Simulation summary

Compound & Space group & System & Theory & Remark & Result & expt. \\
\hline
DyFeO3 & Pnma & - & PBE+U & - & volume 12 Å3/atom & volume 11.31 Å³/atom (293 K, diffraction) \\
wurtzite MgTe & - & - & HSE03 & - & calculated E_g (direct) 3.089 eV & band gap 3.49 eV (β, wurtzite, direct) \\
B1 InAs & - & - & DFT (r2SCAN) & - & bulk modulus B_0 72 GPa & bulk modulus 40.6 GPa (6-coordinate, high-pressure phase) \\
HfGeO4 & P4/nbm & - & SevenNet-0 (machine-learned potential) & - & E_form -2.6 eV/atom & - \\
ordered MoS0.5Se1.5 & - & nanosheet & DFT (PBEsol) & doubtful & CBM depth below vacuum 3.7 eV & - \\
GeSi2O6 & C222 & -0.8% uniaxial deformation along [001] & rigid-ion Morse (force field) & - & volume 15 Å3/atom & - \\
Ba2SrTi3O9 & Cmm2 & -3.6% biaxial strain in the (010) plane & rigid-ion Morse (force field) & - & volume 12 Å3/atom & - \\
Sb2STe2 & P3m1 & - & PET-MAD-S 1.6+D3(BJ) (machine-learned potential) & - & Voigt–Reuss–Hill shear modulus 20.55 GPa; E_VRH 51.45 GPa; elastic stiffness constant C11 76.03 GPa; elastic stiffness constant C12 22.60 GPa; elastic stiffness constant C13 21.19 GPa; elastic stiffness constant C33 41.86 GPa & - \\
ordered HgS0.5Se0.5 & R-3m & - & PET-OMAD-S (machine-learned potential) & - & E_form -0.1 eV/atom & - \\
RuFeCTe & Pmn21 & - & DFT (r2SCAN) & - & electronic density of states near the Fermi level (within about 0.2 eV) 0.610 states/eV per atom; highest spin moment of any atom 2.315 Bohr magnetons & - \\
Li3Pb & Fm-3m & - & DFT (PBEsol) & without LO-TO splitting & highest optical phonon frequency at Γ 345 1/cm & - \\
Ca3In2Bi4 & Pnnm & - & SevenNet-0 (machine-learned potential) & - & lowest zone-center optical phonon frequency (negative if imaginary) 14.92 1/cm & - \\